Crystal & Symmetry & System & Theory & Remark & V/N [Å³/atom] & expt. \\
\hline
orthorhombic YInRu₂O₇ & Imma & - & HSE06 & not the ground state & 11.5 & - \\
monoclinic Pb₅ZnS₂Te₄ & Cm & - & PET-OMat-S (machine-learned potential) & - & 34.1 & - \\
tetragonal Pb₃MgSe₄ & I4/mmm & - & LAK & - & 29.0 & - \\
orthorhombic C₅H₇I₂N₅ & Pnma & - & r2SCAN+D3(BJ)+SOC & - & 13.3 & - \\
B2 TaRu & Pm-3m & - & r2SCAN & - & 15.8 & volume = 16.19 Å³/atom (diffraction) \\
Ba2Au4Sn2SeS5Te2 & P1 & - & PET-OMat-S+D3(BJ) (machine-learned potential) & - & 28.3 & - \\
monoclinic NbOBr₂I & C2 & - & MACE-MPA-0+D3(BJ) (machine-learned potential) & - & 27.7 & - \\
Cs2PbHgCl6 & Fm-3m & - & HSE06 & - & 33.5 & - \\
rhombohedral Cd₆Zn & R-3 & - & SevenNet-l3i5 (machine-learned potential) & - & 22.1 & - \\
tetragonal InAl₄As₄Sb & I-4m2 & at 2 GPa & PBEsol & - & 24.4 & - \\
beta-TeO₃ & - & - & r2SCAN & - & 11.5 & volume = 11.27 Å³/atom (diffraction) \\
trigonal Hf₃SSeTe₄ & P3m1 & at 4 GPa & rev-vdW-DF2 & - & 25.1 & - \\
tetragonal Sr₂Pd₃ZnGe₄ & P-4m2 & - & HSE12 & - & 19.8 & - \\
LaOs2Cd2C & P4/mmm & - & HSE06 & - & 17.9 & - \\
rhombohedral Ti₂CoRuSi₂ & R3m & - & r2SCAN & - & 15.5 & - \\
cubic MgIrRhAl & F-43m & +3% biaxial strain in the (001) plane & r2SCAN & - & 14.4 & - \\
rhombohedral In₄Ga₃P₅Bi₂ & R3m & - & PBEsol & - & 21.3 & - \\
Mo & I4/mmm & - & CHGNet 0.3.0 (machine-learned potential) & - & 16.0 & Mo (Im-3m): volume = 15.57 Å³/atom (diffraction) \\
trigonal Cd₃ZnS₃Te & P3m1 & at 3 GPa & PET-OMAD-S (machine-learned potential) & - & 24.2 & - \\
fcc Ag & - & - & PBEsol+D3(BJ) & - & 15.9 & volume = 17.05 Å³/atom (293 K, diffraction) \\
TiRu7 & Fm-3m & - & PBEsol & - & 13.5 & - \\
tetragonal SrNiCoSn₂ & P4/nmm & - & PBEsol & - & 20.1 & - \\
orthorhombic V₃Rh₃Co₂ & Immm & at 8 GPa & PET-OMat-S (machine-learned potential) & - & 12.4 & - \\
Ba2CdAs2 & Ibam & - & PBEsol & - & 31.8 & Ba2CdAs2 (Cmc21): volume = 32.18 Å³/atom (150 K, diffraction) \\
rhombohedral GeC & R3m & - & GAM & - & 12.1 & - \\
cubic Mn₃Si & Fm-3m & - & PBEsol & doubtful & 10.8 & volume = 11.71 Å³/atom (diffraction) \\
PbBeZn2Te4 & P3m1 & - & PBEsol & - & 29.8 & - \\
LuAgMo2O8 & P-3m1 & at 10 GPa & r2SCAN+SOC & - & 14.4 & - \\
CuIn2Bi & R3m & +2.4% biaxial strain in the (0001) plane & PBEsol & - & 24.4 & - \\
trigonal Lu₂AsTe & P3m1 & - & r2SCAN & - & 25.1 & - \\
monoclinic La₂Mo₂C₃ & C2/m & +1.5% biaxial strain in the (100) plane & optB88-vdW & - & 17.0 & - \\
triclinic C₁₀H₁₈Br₂N₄S₂Sn & P-1 & at 1.5 GPa & rVV10 & - & 10.3 & C10H18Br2N4S2Sn (P-1) at ambient pressure: volume = 11.75 Å³/atom (293 K, diffraction) \\